Computed values

r2SCAN meta-GGA run on PtBiSe (P213, no. 198) finished: V/N = 22.9 Å3/atom
r2SCAN+D4 run on Al3SiCN3 (Pmn21) finished: m_e* = 0.52 m_0
r2SCAN+rVV10 run on LuB2C (Pbam) finished: crystallographic density D_x = 8.65 g/cc, decomposition energy ΔE_d (compound minus competing phases) = -18 meV/atom, cohesive energy = 6.88 eV per atom, DOS at the Fermi level = 0.18 per eV per atom
r2SCAN meta-GGA run on MgNa2SiO4 (Pc, no. 7) finished: V/N = 12.6 Å3/atom; vs lab value: volume 12.65 Å³/atom (diffraction)
r2SCAN meta-GGA run on InNa2O2F (P-3m1, no. 164) finished: net magnetic moment μ = 0.00 μB/atom
optB86b-vdW run on TlC2N3 (Cmcm) finished: net magnetic moment μ = 0.00 μB/atom
r2SCAN meta-GGA run on NH4Na2I3 (Imm2, no. 44) finished: ε_inf = 3.00, lowest Γ-point optical vibrational wavenumber = 26 cm-1, ω_max(Γ) with LO–TO splitting = 3447 cm-1, frequency of Na vibrating in phase with its periodic images = 93 cm-1
a fit to the RPA's screening (on r2SCAN's bands) run on CdI2-type ZrSe2 finished: screening parameter μ = 1.22 Å⁻¹
HSE06 hybrid DFT run on Cu2Nb8O21 (C2/m) finished: computed direct gap E_g^dir = 2.15 eV
PBEsol, Reuss's bound at 300 K run on CrMoC2 (P-6m2, no. 187) finished: bulk modulus in the Reuss approximation at 300 K calculated with the PBEsol functional = 351 GPa
r2SCAN meta-GGA run on NbErO4 (Cmc21, no. 36) finished: heat of formation = -3.37 eV per atom
r2SCAN meta-GGA run on Na3LuF6 (P21/m) finished: heat of formation = -3.52 eV per atom
r2SCAN meta-GGA run on PdBaB2O5 (C2, no. 5) finished: heat of formation = -2.30 eV per atom
r2SCAN meta-GGA run on RbReO4 (I41/a) finished: ε_∞ (r2SCAN) = 2.57
r2SCAN meta-GGA run on Rh4Fe3Mn (R-3m, no. 166) finished: max. atomic moment = 3.95 Bohr magnetons, magnetization = 1.96 T, spin polarization ratio at the Fermi energy (absolute value) = 61 %, energy of the lowest non-ferromagnetic order relative to the ferromagnetic state = 23 meV per magnetic atom
r2SCAN meta-GGA run on TaSi2P4 (R3m) finished: crystallographic density D_x = 4.32 g/cc, decomposition energy ΔE_d (compound minus competing phases) = 58 meV/atom, cohesive energy = 4.77 eV per atom, DOS at the Fermi level = 0.29 per eV per atom